First-principles data

Formula & Space group & Functional & Mean atomic volume [A^3/atom] & measured \\
\hline
monoclinic Hf$_2$GeSiO$_8$ & C2, No. 5 & MACE-MPA-0 (machine-learned potential) & 21.9 & - \\
Hf3C2N & Immm & PET-OMat-S (machine-learned potential) & 12.3 & - \\
orthorhombic TiSi & Cmmm, No. 65 & DFT-r2SCAN & 14.4 & - \\
orthorhombic Sn$_6$SiGeO$_{16}$ & Pmmm, No. 47 & DFT (LDA) & 11.0 & - \\
orthorhombic Mg$_3$ZnS$_4$ & Cmmm, No. 65 & DFT-PBEsol & 17.0 & - \\
orthorhombic Ni$_2$GaSb & Pmn2$_1$, No. 31 & DFT-PBEsol & 14.7 & - \\
rock-salt PbTe & Fm-3m & DFT (LDA) & 32.1 & volume 33.61 Å³/atom (298 K, diffraction) \\
cubic Ta$_3$Sn & Pm$\bar{3}$n, No. 223 & DFT-PBE & 18.9 & volume 18.36 Å³/atom (diffraction) \\
rhombohedral MgGeN$_2$ & R3m, No. 160 & DFT-PBEsol & 12.0 & - \\
orthorhombic Mg$_3$ZnSO$_3$ & Amm2, No. 38 & BLYP+D3 & 11.8 & - \\
orthorhombic Au$_2$In$_4$Ag$_3$Sn & Amm2, No. 38 & PET-OMAD-S (machine-learned potential) & 20.4 & - \\
rhombohedral AgTaO$_3$ & R$\bar{3}$c, No. 167 & PET-OMat-S (machine-learned potential) & 12.4 & AgTaO3 (R3c): volume 12.10 Å³/atom (diffraction) \\
orthorhombic Hf$_2$CoNi$_3$Si$_4$ & C222, No. 21 & DFT-PBEsol & 13.2 & - \\
monoclinic HfZr$_3$Si$_4$C$_8$ & Cm, No. 8 & PET-MAD-S 1.6 (machine-learned potential) & 12.8 & - \\
BaSrZrTiO6 & F-43m & DFT-PBEsol & 13.2 & - \\
monoclinic Ni$_3$PtGe$_2$Si$_2$ & Pm, No. 6 & optB88-vdW & 14.1 & - \\